## Al4In2P2As3Sb [#8]
B3LYP results
theoretical band gap: 1.97 eV

## Li2TaNbO6 [#148], W on the Nb site (W_Nb), 1 in 4
revTPSS results
remark: doubtful
net μ_spin per cell: 0.260 μB
maximum atom-resolved spin moment: 0.057 μB

## Cd3Zn3Se3TeS2 [#8]
PBE results
conduction-band effective mass: 0.10 m₀

## WMoC [#119]
PBE results
mean atomic volume: 12.5 Å^3/atom

## In2Ga3AlSb6 [#25], Te on the Sb site (Te_Sb) (site 2 of 4), 1 in 12
SevenNet-0 (machine-learned potential) results
energy of substitution: -0.38 eV

## ZnSiO3 (zinc metasilicate) [#12], (1 0 0) slab, 5.0 Å film
MACE-MPA-0+D3(BJ) (machine-learned potential) results
surface energy: 1.64 J/m^2

## delafossite PtCoO2, Fe on the Co site (Fe_Co), under -2.25% of biaxial strain in the (0001) plane (on the ordered crystal's own axes), 25% Fe
RPBE results
density of states within about 0.4 eV of the Fermi energy: 0.437 states/eV per atom
DOS spin polarization near E_F: -43.09 %
net μ_spin per cell: 0.678 μB
maximum atom-resolved spin moment: 0.855 μB

## B1 hafnium nitride, (0 0 1) slab, 6.8 Å film
optB88-vdW results
density of states within about 0.2 eV of the Fermi energy: 0.304 states/eV per atom

## BiYO3 [#156], (11-20) slab, 7.5 Å film
HSE06@PBE results
theoretical minimum direct energy gap: 3.907 eV
experimental value: BiYO3 (defective fluorite-type cubic, Fm-3m): smallest direct gap 3.6 eV (film, spectroscopic ellipsometry and optical transmission)

## NaSbO2 [C2/c], (001) surface, 8.7 Å film
PBEsol results
valence band maximum below the vacuum level: 4.65 eV

## Al3PAsSb [#156], (11-20) slab, 4.1 Å film
LDA results
theoretical minimum direct energy gap: 1.947 eV

## ZnO (zinc oxide), (10-10) film, about 11 Å thick
HSE06@PBE results
CBM depth below vacuum: 4.87 eV